DFT results

- Ag2TeI4 [I4/m], -1.6% biaxial strain in the (100) plane: MACE-MPA-0 (machine-learned potential) lowest ω_opt(Γ) (< 0 if imaginary) 32.90 1/cm
- ditantalum silicide (Ta₂Si) [I4/mcm], (001) in-plane biaxial strain of +1.5%: r2SCAN N(E) within ~0.2 eV of EF 0.493 states/eV per atom, ΔE vs. the undeformed cell 9.286 meV per atom, average in-plane normal stress (+ tensile, − compressive) 6.212 GPa
- Sc₂YLaGe₂O₁₀ [C2]: PBEsol mh* (harmonic average over directions) 1.067 m_0, highest Gamma-point phonon wavenumber of the calculated cell 784.5 1/cm
- YCuSTe [R-3m]: LDA theoretical lowest direct band-gap energy E_dir 1.117 eV
- AlGa₄As₅ [I-4]: LDA theoretical Eg 0.81 eV [measured: Al0.2Ga0.8As (alloy, F-43m): band gap 1.7 eV (film, host layers of quantum well solar cell)]
- Mg3V2O8 [Cmce], +1.5% biaxial strain in the (100) plane, other dimensions held: PBEsol εs 10.0 [measured: unstrained Mg3V2O8 (Cmce): static permittivity 9.4 (ceramic, microwave frequency)]
- BiTeF [R-3m]: r2SCAN ΔEf -1.20 eV/atom
- GaAl3BAs5 [R3m]: PBEsol ΔEf -0.19 eV/atom
- SnPbMg₂Se₄ [Pmm2]: PBEsol theoretical lowest direct band-gap energy E_dir 0.871 eV
- CrInO₂ [R-3m]: r2SCAN N(E) within ~0.2 eV of EF 0.017 states/eV per atom, largest on-site spin moment 2.602 μB
- LaPd4Al3 [R-3m]: r2SCAN D_calc 7.567 g/cm3, mean nearest-neighbour distance 2.619 Å, a-axis length 4.281 Å, lattice parameter c 26.78 Å, mean distance between the Pd site and its first-shell neighbors 2.737 Å
- Al₂Ga₂As₃Sb [Cmm2], +3% uniaxial deformation along [010], cell otherwise fixed: GFN1-xTB (tight binding) lowest ω_opt(Γ) (< 0 if imaginary) 45.96 1/cm
- MoHfS₃Te [P3m1], at a pressure of 1 GPa: r2SCAN N(E) within ~0.2 eV of EF 0.538 states/eV per atom
- Rb₃FrI₄ [Cmmm]: PET-MAD-S 1.6 (machine-learned potential) ΔEf -1.84 eV/atom
- delta-gallium selenide [P6₃mc], uniaxial [11-20] strain of -1%: CHGNet 0.3.0+D3(BJ) (machine-learned potential) (remark: without LO-TO splitting) highest phonon wavenumber at q = 0 (without LO–TO splitting) 211 1/cm [measured: unstrained GaSe (P-6m2): highest zone-centre phonon 306 cm⁻¹ (Raman)]
- Be₂HgCd₂Se₅ [R3m]: SevenNet-0+D3(BJ) (machine-learned potential) mean atomic volume 23.7 Å3/atom
- Zr2TiC [P-6m2]: HISS N(E) within ~0.2 eV of EF 0.407 states/eV per atom
- CdRuBaH₆ [Cm]: PBEsol bulk modulus B 52 GPa
- Rh₃Nb₂Ta [P4/mmm]: HSE06 N(E) within ~0.2 eV of EF 0.678 states/eV per atom
- CaC2-type yttrium dicarbide, (001) in-plane biaxial strain of -1%: HISS theoretical Eg 0.00 eV [measured: unstrained YC2 (I4/mmm): band gap 0 eV (a metal, no gap)]
- Ba2CaWO6 [Fm-3m]: r2SCAN lowest ω_opt(Γ) (< 0 if imaginary) -75.96 1/cm, direction-averaged optical dielectric constant 4.174, orientationally averaged refractive index in the long-wavelength limit 2.043, Δn (ne − no) 0.000
- sodium hexafluorobismuthate (NaBiF₆) [R-3]: LDA theoretical lowest direct band-gap energy E_dir 2.733 eV
- GaIn₃Te₄ [Cmcm]: LDA mean atomic volume 29.3 Å3/atom
- SnAgAu₂ [P4/mmm]: LDA mean atomic volume 18.0 Å3/atom
- LiCo₅ [P4/mmm]: HSE06 lowest ω_opt(Γ) (< 0 if imaginary) 60.99 1/cm
- In2Al2As3Bi [R3m]: PET-MAD-S 1.6 (machine-learned potential) elastic constant C44 23.23 GPa, Poisson's ratio νH in the Hill approximation 0.300, longitudinal sound velocity vl (polycrystalline) 4.082 km s⁻¹, speed of sound (shear waves, polycrystal) 2.180 km s⁻¹, θD from elastic constants 239.8 K
- TaMo4 [R-3m]: r2SCAN mean atomic volume 16.0 Å3/atom
- CdZn₃Sb₄P₄ [P1]: SG4 ΔEf 0.02 eV/atom
- InBaLiSb₂ [I-4m2]: SOGGA11 mean atomic volume 30.6 Å3/atom
- ZnAuPd [Cm], (001) in-plane biaxial strain of -1.5%: PBEsol (remark: without LO-TO splitting) highest phonon wavenumber at q = 0 (without LO–TO splitting) 204 1/cm
- W2SiC [Imm2]: PET-MAD-S 1.6 (machine-learned potential) bulk modulus B 271 GPa
- ZrMg₂O₄ [Pbam]: PBEsol me* 1.09 m_0